compound; symmetry; case; method; remark; result; experimental value
MgZrTiO5; Cmc21; at 4 GPa; HISS; -; calculated minimum direct band gap 5.980 eV; -
BeCdGeS3O; P1; biaxial ε∥ = -1%, (010) plane; HLE17; -; calculated minimum direct band gap 2.656 eV; -
ZnMoO4; I41/a; pressure: 4 GPa; B1WC; -; calculated minimum direct band gap 3.048 eV; ZnMoO4 (wolframite, P2/c) at ambient pressure: band gap 3.22 eV
CsRbAuBi; Ama2; on the lattice of CsKAuBi; GW (G0W0 from r2SCAN); -; calculated minimum direct band gap 1.751 eV; -
K2CdSnS4; I-42m; pressure: 6 GPa; LMBJ; -; calculated minimum direct band gap 3.350 eV; -
NaLiCdSiS2Se2; P1; -; HISS; -; calculated minimum direct band gap 3.634 eV; -
MgSnSe3; R-3; -; N12-SX; -; calculated minimum direct band gap 1.131 eV; -
Ga3B2As5; R3m; -; LDA; doubtful: the gap is so narrow that the bands may be crossed or inverted; calculated minimum direct band gap 0.085 eV; -
SnSi5C6; Pmm2; -; WC; -; calculated minimum direct band gap 0.927 eV; -
Ag2PtF6; R-3; -; HSE06; doubtful: it relaxed to a cell whose proportions differ from the given one's by over 8%; "calculated minimum direct band gap 4.537 eV; reciprocal of the direction-averaged inverse hole effective mass 5.336 m_e"; -
Zn2As2O7; C2/m; at 15 GPa; LDA+U; -; calculated minimum direct band gap 3.387 eV; -
Pb3Se2Te; C2/c; -; r2SCAN+rVV10; -; calculated minimum direct band gap 0.716 eV; -
SrPbF6; Fm-3m; -; HSE06; -; calculated minimum direct band gap 6.103 eV; -
CaTl2I4; C2/m; -3.6% strain applied along the [010] axis; PBEsol; -; calculated minimum direct band gap 2.764 eV; -
A-type La2O3; -; -; mBEEF; -; calculated minimum direct band gap 4.552 eV; La2O3 (C-form, Ia-3): optical gap 5.6 eV (film, onset of strong absorption, UV absorption edge)
PbO2; Pnnm; pressure: 3 GPa; r2SCAN; doubtful: the gap is so narrow that the bands may be crossed or inverted; calculated minimum direct band gap 0.308 eV; -
Ga3AlP2As2; Fmm2; -; r2SCANh; -; calculated minimum direct band gap 2.216 eV; -
Lu2BiAsO8; C2; biaxial ε∥ = -2.4%, (001) plane; HSE06; -; calculated minimum direct band gap 3.272 eV; -
Zn2SnGeSb4; I-4; -; HSE06; -; "calculated minimum direct band gap 0.457 eV; reciprocal of the direction-averaged inverse hole effective mass 0.066 m_e"; -
WZ InP; -; biaxial ε∥ = -1.6%, (11-20) plane; HSE06; -; calculated minimum direct band gap 1.540 eV; InP (P63mc): band gap 1.42 eV (nanostructure, 300 K, photoluminescence)
Cd4Zn3Te7; R3m; -; PBEsol; -; calculated minimum direct band gap 0.677 eV; -
CaZn2S2Te; P3m1; -; HSE06; -; calculated minimum direct band gap 1.376 eV; -
In2AlGaS6; P1; at the lattice parameters of In2AlGaSe6; DD-PBE0; -; calculated minimum direct band gap 3.040 eV; -
SrCaPb2O6; Pmc21; -; Hartree-Fock; -; calculated minimum direct band gap 8.129 eV; -
CuAu-ordered CuAlSe2; -; -1.6% strain applied along the [110] axis; HSE06+D3; doubtful: the cell may not be fully relaxed; "calculated minimum direct band gap 2.157 eV; E_strained − E_unstrained 0.749 meV atom⁻¹; uniaxial tensile stress (negative in compression) -0.972 GPa"; unstrained CuAlSe2 (I-42d): band gap 2.67 eV (direct)
CdAl4Sb4Te; R3m; -; r2SCAN; -; calculated minimum direct band gap 1.573 eV; -
wurtzite MgSe; -; biaxial ε∥ = -1.5%, (10-10) plane; LDA; -; calculated minimum direct band gap 2.370 eV; unstrained MgSe (zincblende, F-43m): band gap 4.0 eV
CaC2-type SrC2; -; (001)-plane biaxial strain: -4.5%, cell clamped out of plane; PBEsol+D3(BJ); -; calculated minimum direct band gap 1.800 eV; -
rhombohedral Bi2Se3; -; +2.4% strain applied along the [11-20] axis; rVV10; doubtful: the gap is so narrow that the bands may be crossed or inverted; calculated minimum direct band gap 0.056 eV; unstrained Bi2Se3 (tetradymite, R-3m): band gap 0.27 eV (298 K)
Mg3CdO4; Imm2; -; r2SCAN; -; calculated minimum direct band gap 2.610 eV; -
Zn2GeO4; Pbam; -; HSE06; -; calculated minimum direct band gap 3.492 eV; Zn2GeO4 (R-3): band gap 4.68 eV
CsLiI2; P4/nmm; +3% uniaxial strain along [001], other dimensions held; GW (G0W0 from r2SCAN); -; calculated minimum direct band gap 5.994 eV; -